DFT results

With GFN1-xTB (tight binding), we obtain for MoSe4W in Pmma a computed widest gap in the density of states around EF of 1.201 eV and a computed highest occupied to lowest unoccupied eigenvalue gap of 1.201 eV. As measured, Mo0.5W0.5Se2 (monolayer, P63/mmc) has an optical gap of 1.57 eV (monolayer, 300 K, photoluminescence).
With PBE+D3, we obtain for the (11-20) surface of HgIn in R-3m (9.3 Å film) a density of states within about 0.2 eV of the Fermi energy of 0.428 states/eV per atom.
Calculations on a B2CrW(010) slab in Amm2 (slab thickness = 7.6 Å) with SevenNet-l3i5 (machine-learned potential) yield an E_surf of 3.52 J/m².
Calculations on Sn substituting for Sb (site 4 of 6) in Sb2STe2 in P1 (1 in 12) with PBE+D3(BJ) yield a lattice constant a of 4.111 Å, a unit cell dimension b of 10.12 Å, a lattice constant c of 10.97 Å, a mean nearest-neighbor distance dNN of the dopant site of 2.680 Å and a ΔV/V (per-atom volumes) of -0.631 %.